Au2HgGeTe4 (I-42m), -0.5% uniaxial strain along [100] / r²SCAN / cell volume per atom 31.7 Å³ per atom
Mg3BeSe2Te2 (R3m) / GGA-PBEsol / elastic stiffness c13 30.21 GPa / elastic stiffness c33 86.36 GPa / elastic stiffness c44 13.79 GPa / ν_H 0.333 / longitudinal acoustic velocity (polycrystalline average) 4.243 km/s / transverse elastic wave velocity in the polycrystal 2.121 km/s
AuPd2In (P4/mmm) / GGA-PBEsol / E_form -0.45 eV atom⁻¹
Mo2SbP (Pmn2_1) / GGA-PBEsol / E_form -0.26 eV atom⁻¹
TaVSn2 (I4mm) / LDA / density of states N(E) averaged over approximately E_F ± 0.2 eV 0.930 states/eV per atom / mean Fermi velocity ⟨v_F⟩ 2.953 10⁵ m/s
Mg4Se3Te (Cm) / DD-PBE0 / calculated band-gap energy 3.39 eV
SrScSn (P4/nmm) / LDA / density of states N(E) averaged over approximately E_F ± 0.2 eV 1.353 states/eV per atom
B1 CdO, -1.2% biaxial strain in the (001) plane / PET-OMat-S (machine-learned potential) / lowest optical phonon frequency at Γ (imaginary shown as negative) 192.0 1/cm
Cs2TaSBr5 (I4mm) / HSE / calculated band-gap energy 2.90 eV
SrCaCuGa (R3m) / GGA-PBEsol / direction-averaged ρλ 17.75 10⁻¹⁶ Ω m² / basal-plane ρλ 17.10 10⁻¹⁶ Ω m² / c-axis resistivity–mean free path product 19.20 10⁻¹⁶ Ω m² / ν_H 0.300 / longitudinal acoustic velocity (polycrystalline average) 3.240 km/s / transverse elastic wave velocity in the polycrystal 1.732 km/s
Ti2VSi3 (Amm2), +1.6% biaxial strain in the (100) plane / HSE / density of states N(E) averaged over approximately E_F ± 0.2 eV 0.402 states/eV per atom / total energy per atom referenced to zero strain 4.661 meV atom⁻¹ / average in-plane stress (tensile positive) 3.172 GPa
MgSiO3 post-perovskite, -2% uniaxial strain along [010] / r²SCAN (remark: without LO-TO splitting) / highest Γ-point phonon frequency 832 1/cm [observed: unstrained MgSiO3 (R-3): highest zone-centre phonon = 802 cm⁻¹ (powder, 293 K, Raman spectroscopy)]